First-principles data

Ti3Mn2Pd (space group P4/mmm, #123) by SevenNet-0 (machine-learned potential) (remark: without LO-TO splitting) → maximum zone-center phonon frequency (no LO-TO splitting) 283 1/cm
B3 BeTe, -0.75% uniaxial strain along [110] by GFN1-xTB (tight binding) → min. optical phonon freq. at Γ (imag. as negative) 630.9 1/cm
BaAl2Se4 (space group Cccm, #66) by DD-RSH-CAM → computed lowest direct band-gap energy E_dir 4.767 eV
ordered LiAgSe0.5S0.5 (space group Pm, #6) by AFQMC → E_coh 3.227 eV per atom
Ca3SeSi2C (space group Cmmm, #65) by SevenNet-l3i5 (machine-learned potential) → ω_max(Γ) of the simulation cell 1276 1/cm
LaPdZn2Al (space group Imm2, #44) by HSEsol → Debye characteristic temperature from elastic data 248.8 K
Cu2CdSiSSe3 (space group Cm, #8), +1.6% uniaxial strain along [100] by DFT-r2SCAN → V/N 21.6 A^3/atom
wolframite InNbO4, at 4 GPa by CHGNet 0.3.0 (machine-learned potential) (remark: without LO-TO splitting) → maximum zone-center phonon frequency (no LO-TO splitting) 730 1/cm [measured: InNbO4 (P2/c) at ambient pressure: highest zone-centre phonon = 817 cm⁻¹ (powder, Raman spectroscopy)]
Ru2CoAl4 (space group R-3m) by DFT-HSE06 → V/N 14.0 A^3/atom
CsNO2 (space group Amm2) by HSEsol (remark: doubtful) → me* 2.27 m_e
hexagonal InFeO3, at 12 GPa by DFT (LDA) (remark: not the ground state) → net magnetization 0.53 μ_B/atom
Hf2TiMnAl3 (space group P6mm, #183), +2% uniaxial strain along [11-20] by r2SCAN+rVV10 (remark: doubtful) → computed band gap 0.00 eV
ordered Hf0.5Ti0.5Te2 (space group P2/m, #10) by DFT (LDA) (remark: doubtful: it includes the strain energy of another functional's geometry) → ΔEf -0.73 eV per atom
Hg3SSe2 (space group P3m1, #156), at 8 GPa by DFT-PBEsol → V/N 24.7 A^3/atom
TlNbO3 (space group R3m, #160) by MACE-MPA-0 (machine-learned potential) → V/N 14.4 A^3/atom
HfNiAg (space group I4mm) by DFT-r2SCAN → V/N 16.2 A^3/atom
Fe3Si (space group Fm-3m, #225) by r2SCAN+SOC → net magnetization 1.66 μ_B/atom [measured: saturation moment per atom = 1.27 μB (D0_3, 6.5 K, bulk, prepared at 800 C)]
ReWSe2Te2 (space group P3m1, #156) by SCAN (remark: doubtful: it includes the strain energy of another functional's geometry) → ΔEf -0.06 eV per atom
La3Ga2 (space group I4/mmm, #139), -1.5% biaxial strain in the (001) plane by r2SCAN+SOC → mean density of states in a window of roughly ±0.2 eV centred on EF 1.058 states/eV per atom, strain-induced change in total energy 1.821 meV/atom, average in-plane stress (σxx + σyy)/2 (tensile > 0) -0.686 GPa
Ba2TiPdO6 (space group Fm-3m, #225) by DFT-r2SCAN → Hill-averaged Poisson ratio 0.253, longitudinal acoustic velocity (polycrystalline average) 6.691 km/s, S-wave velocity of the polycrystalline material 3.846 km/s, Debye characteristic temperature from elastic data 542.9 K
Ti2VMo2 (space group R-3m, #166) by HISS → bulk modulus 196 GPa
TaRhAgCu (space group F-43m), on the lattice of TaRhCoCu by r2SCAN+rVV10 → mean density of states in a window of roughly ±0.2 eV centred on EF 0.790 states/eV per atom, Fermi-surface average of vF 2.985 10⁵ m/s
TaFeNiAl (space group F-43m, #216) by LDA+SOC → mean density of states in a window of roughly ±0.2 eV centred on EF 0.961 states/eV per atom, largest atomic spin magnetic moment 0.000 μ_B
defect zinc-blende Si3P4, +0.75% biaxial strain in the (110) plane by DFT-HSE06 → computed band gap 1.04 eV